Computed values

* SnCd2SiO6 (R3, no. 146): MACE-MPA-0+D3(BJ) (machine-learned potential) (remark: without LO-TO splitting) highest Γ-point phonon frequency 669 1/cm
* CuPt-ordered In2AsSb, (10-10) in-plane biaxial strain of -0.75%: PBEsol cell length a 4.473 Å, unit-cell parameter c 21.72 Å, ρ 5.684 g/cm^3, mean distance to the closest neighbouring atom 2.677 Å, minimum first-shell coordination distance d_min of Sb 2.767 Å, longest Sb bond length in the first coordination shell 2.810 Å
* SnSi3S8 (Pmmm): MACE-MPA-0 (machine-learned potential) average volume per atom 20.0 Å³ per atom
* HfZrO4 (I-4m2, no. 119): PBEsol formation enthalpy -3.58 eV/atom
* omega-Zr (P6/mmm): PET-MAD-S 1.6 (machine-learned potential) (remark: without LO-TO splitting) highest Γ-point phonon frequency 155 1/cm
* NbTaO4 (Pmmm, no. 47), -2.4% uniaxial deformation along [010]: r2SCAN longest Ta bond length in the first coordination shell 2.058 Å, mean ε_trans 0.682 %
* antiperovskite SnCo3C, (001) in-plane biaxial strain of +1.2%: PET-OMat-S (machine-learned potential) average volume per atom 11.5 Å³ per atom
* AuCoSe4 (P21/c, no. 14), under biaxial strain of +2% in the (001) plane, other dimensions fixed: PET-MAD-S 1.6 (machine-learned potential) elastic strain energy 8.559 meV atom⁻¹, direction-averaged in-plane stress σip (positive for tension) 3.323 GPa
* TiSnPbSrO6 (I-4, no. 82): LDA average volume per atom 12.3 Å³ per atom
* GeBiInTe4, atomically thin sheet: r2SCAN (remark: doubtful) EA 5.09 eV
* rhombohedral TaBiBa2O6, (10-10) in-plane biaxial strain of +0.8%: PET-OMAD-S+D3(BJ) (machine-learned potential) (remark: doubtful: the cells may differ in a second way, such as a distortion that only some of them made, so their differences needn't come from the stated change) elastic strain energy -0.583 meV atom⁻¹, direction-averaged in-plane stress σip (positive for tension) 0.428 GPa
* MgCd2S3 (P3m1, no. 156), (0001) in-plane biaxial strain of +3.6%: HSE06@PBE calculated E_gap 2.33 eV
* RuCePO (P4/nmm, no. 129), pressure: 15 GPa: LDA net spin moment 0.05 Bohr magnetons per atom [measured: RuCePO (tetragonal ZrCuSiAs type, P4/nmm) at ambient pressure: saturation moment per atom = 0.3 μB (single crystal, in a saturating field, in the basal plane, magnetization)]
* Ti3HfO8 (C222, no. 21), (100) in-plane biaxial strain of +1.5%: CHGNet 0.3.0 (machine-learned potential) elastic strain energy 2.733 meV atom⁻¹, direction-averaged in-plane stress σip (positive for tension) 2.420 GPa
* ScSbSeTe2, atomically thin sheet, strained -2.4% along both in-plane axes: revTPSS (remark: doubtful) ionization potential (IP) 5.58 eV
* Ba3HfPb2O9 (Amm2): SevenNet-l3i5 (machine-learned potential) (remark: without LO-TO splitting) highest Γ-point phonon frequency 696 1/cm
* Ge2SSe3 (C2, no. 5): SCAN (remark: doubtful: it includes the strain energy of another functional's geometry) formation enthalpy -0.31 eV/atom
* InCuF2Cl2 (P4mm, no. 99): PBE+D3(BJ) average volume per atom 16.9 Å³ per atom
* CdHgSTe (R3m, no. 160), (10-10) in-plane biaxial strain of +1.5%: PBEsol average volume per atom 29.8 Å³ per atom
* TiGeC2 (P63mc): GW (G₀W₀@PBE) calculated E_gap 1.60 eV
* MoTiLa2N4 (P-6m2, no. 187): LAK formation enthalpy -1.04 eV/atom
* GeSSe (P3m1, no. 156): PBE+D3 formation enthalpy -0.21 eV/atom
* Mo5W (P4/mmm, no. 123): MACE-MPA-0 (machine-learned potential) average volume per atom 15.7 Å³ per atom
* thenardite (Na2SO4) (Fddd, no. 70), (001) in-plane biaxial strain of +3%: PBEsol average volume per atom 13.3 Å³ per atom [measured: unstrained Na2SO4 (Fddd): volume = 12.67 Å³/atom (diffraction)]